DFT results

Within GGA-PBEsol, tetragonal Ti₃In (I4/mmm, #139) (uniaxial strain ∥ [001]: -1%) (remark: without LO-TO splitting) is found to have a top zone-centre optical mode of 262 cm⁻¹.
cubic Ba₂GaTaO₆ (Fm3̄m, #225) was studied in MACE-MPA-0+D3(BJ) (machine-learned potential) (remark: without LO-TO splitting), where its top zone-centre optical mode equals 764 cm⁻¹.
Within GGA-PBEsol, Ca2Pd3Sb (R-3m) (remark: without LO-TO splitting) is found to have a top zone-centre optical mode of 241 cm⁻¹.
Within r2SCAN+rVV10, trigonal Sn₂ZrS₃Se₃ (P3m1, #156) (at a pressure of 1 GPa) (remark: without LO-TO splitting) is found to have a top zone-centre optical mode of 338 cm⁻¹.
hexagonal YTlSe₂ (P6₃/mmc, #194) was studied in PET-OMAD-S (machine-learned potential) (remark: without LO-TO splitting), where its top zone-centre optical mode equals 225 cm⁻¹.
Within GGA-PBEsol, orthorhombic Sr₂AgAuCu₂Si₄ (C222, #21) (remark: without LO-TO splitting) is found to have a top zone-centre optical mode of 378 cm⁻¹.
Within GGA-PBEsol, trigonal La₂S₂Te (P3̄m1, #164) (remark: without LO-TO splitting) is found to have a top zone-centre optical mode of 254 cm⁻¹.
Within HSE06+D3, monoclinic BiSeBr (P2₁/m, #11) (with the lattice vectors of BiTeBr) (remark: without LO-TO splitting) is found to have a top zone-centre optical mode of 181 cm⁻¹. Experiment gives BiSeBr (Pnma) a highest zone-centre phonon of 180 cm⁻¹ (film, Raman).
Within r²SCAN, Cd3In2GaP3Se3 (Cm) (at 2 GPa) (remark: without LO-TO splitting) is found to have a top zone-centre optical mode of 362 cm⁻¹.
orthorhombic GeTe (Pmn2₁, #31) was studied in LDA (remark: doubtful; without LO-TO splitting), where its top zone-centre optical mode equals 128 cm⁻¹. When GeTe (R3m) is measured, the highest zone-centre phonon is 123 cm⁻¹ (Raman).
Within r²SCAN, rhombohedral GeSiC₂ (R3m, #160) (uniaxial strain ∥ [0001]: +0.5%) (remark: without LO-TO splitting) is found to have a top zone-centre optical mode of 893 cm⁻¹.
Within rVV10, ReWS3Se (P3m1) (remark: without LO-TO splitting) is found to have a top zone-centre optical mode of 409 cm⁻¹.
orthorhombic Pd₃Cu₂Ge (Cmmm, #65) was studied in GGA-PBEsol (remark: without LO-TO splitting), where its top zone-centre optical mode equals 227 cm⁻¹.
Within SevenNet-0 (machine-learned potential), chalcopyrite-type ZnGeP₂ (-0.5% (110) biaxial strain) (remark: without LO-TO splitting) is found to have a top zone-centre optical mode of 309 cm⁻¹. Experimentally, unstrained ZnGeP2 (I-42d) has a highest zone-centre phonon of 399 cm⁻¹ (optical phonon spectroscopy).
cubic ZrMnZn₄ (F4̄3m, #216) was studied in GGA-PBEsol (remark: without LO-TO splitting), where its top zone-centre optical mode equals 343 cm⁻¹.
Within SevenNet-0 (machine-learned potential), cubic Ti₂CoGe (F4̄3m, #216) (remark: without LO-TO splitting) is found to have a top zone-centre optical mode of 215 cm⁻¹.
tetragonal MgAl₈ (I4/mmm, #139) was studied in GGA-PBEsol (remark: without LO-TO splitting), where its top zone-centre optical mode equals 292 cm⁻¹.
Within r²SCAN, InAl7N8 (P3m1) (remark: without LO-TO splitting) is found to have a top zone-centre optical mode of 881 cm⁻¹.
Within GGA-PBEsol, trigonal BaSr₂HfSn₂O₉ (P3m1, #156) (remark: without LO-TO splitting) is found to have a top zone-centre optical mode of 817 cm⁻¹.
Within GGA-PBEsol, tetragonal SrPb₂Bi (P4/mmm, #123) (+1.6% (110) biaxial strain) (remark: without LO-TO splitting) is found to have a top zone-centre optical mode of 128 cm⁻¹.
Within HISS, cubic CuAl (Pm3̄m, #221) (+1.6% (001) biaxial strain) (remark: without LO-TO splitting) is found to have a top zone-centre optical mode of 250 cm⁻¹.
rhombohedral ScGaCO (R3̄m, #166) was studied in HSE (remark: without LO-TO splitting), where its top zone-centre optical mode equals 671 cm⁻¹.
PtAu4 (I4/m) (-0.75% biaxial strain in the (100) plane) was studied in GGA-PBEsol (remark: without LO-TO splitting), where its top zone-centre optical mode equals 146 cm⁻¹.
Within PET-MAD-S 1.6 (machine-learned potential), tetragonal HfNi₂Si₂ (I4/mmm, #139) (at a pressure of 10 GPa) (remark: without LO-TO splitting) is found to have a top zone-centre optical mode of 576 cm⁻¹.